DFT results

crystal; functional; average high-frequency dielectric constant; experimental value
AlSb; r2SCAN meta-GGA; 10.36; electronic permittivity 10.24